C4H8Cl2NpO3 (C2/c): theory against experiment

Volume: lab: 12.58 Å³/atom (100 K, diffraction) | calculated: r2SCAN+rVV10 11.8 Å³/atom